First-principles data

We ran HSE06 on BeSi4O9 (Cccm) and found that its calculated E_gap is 6.9 eV.
When TlMoF4 (P21/c) is calculated with r²SCAN, the G-modulus is 10 GPa and the Young modulus is 26 GPa.
When a (112)-oriented surface of CoCrV3B4 (No. 8) (non-spin-polarized) is calculated with r²SCAN, the surface energy γ is 3.2 J/m².
When powellite (calcium molybdenum oxide) is calculated with HSE06, the calculated smallest direct band-gap energy Eg,dir is 5.07 eV, the mass density is 4.22 g/cm³ and the formation energy ΔEcp relative to the most competing phases is -148 meV/atom. When CaMoO4 (I41/a) is measured, the band gap is 3.79 eV (tetragonal scheelite, powder, UV-vis diffuse reflectance) and the density is 4.256 g/cm³ (powellite, tetragonal, X-ray).
We ran r²SCAN on PtCs4 (No. 63) and found that its calculated E_gap is 0.0 eV.
When příbramite (copper antimony diselenide) (No. 62) is calculated with r²SCAN+rVV10, the ΔEf is -0.2 eV per atom. Experiment gives it a formation enthalpy of -98.5 kJ/mol (298 K, EMF).
When ZrHfMgN3 (No. 12) is calculated with r²SCAN, the optical transmission window width above the lowest-energy plasmon is 0.68 eV, the width of the photon-energy interval showing hyperbolic behaviour is 0.00 eV, the C*ab is 26, the perceptual lightness L* is 41, the a* (CIE 1976 L*a*b*) is 24 and the b* is -8.
When TiGe2O6 (P42/mnm) (temperature: 300, grain: 20) is calculated with r²SCAN, the lattice thermal conductivity κL in the c direction at 300 K from the phonon BTE with the r2SCAN functional is 20.36 W/(m·K).
We ran HSE06 on CaSrNaGeN3 (No. 12) and found that its calculated E_gap is 3.1 eV.
We ran r²SCAN on Sn3Zn4O10 (No. 12) and found that its incompressibility is 153 GPa.
We ran r²SCAN, quasi-harmonic to first order on Li3Zn2Sn4 (P63/mmc) and found that its mean linear thermal expansion coefficient at 300 K from r2SCAN is 18.6 ppm/K, its average Grüneisen parameter at 300 K (r2SCAN) is 1.37 and its (∂P/∂T)_V at 300 K (r2SCAN) is 2.48 MPa/K.
We ran r²SCAN+rVV10 on In2Ca2N (No. 166) and found that its width of the photon-energy interval showing hyperbolic behaviour is 1.05 eV, its C*ab is 9, its perceptual lightness L* is 85, its a* (CIE 1976 L*a*b*) is -1, its b* is 9 and its minimum plasma frequency over polarization directions is 0.42 eV.
When TiMgB4 (No. 191) is calculated with PBEsol, the ρ(300 K) is 8 uOhm cm.
We ran r²SCAN+rVV10 on Te8S (No. 5) and found that its mass density is 5.87 g/cm³, its formation energy ΔEcp relative to the most competing phases is 15 meV/atom and its E_coh is 2.55 eV per atom.
We ran r²SCAN on Tc2Cr3C4 (No. 160) and found that its total magnetic moment per atom is 0.0 Bohr magnetons per atom.
We ran vdW-DF-cx on Y2SbTe4 (No. 166) and found that its ΔEf is -0.8 eV per atom.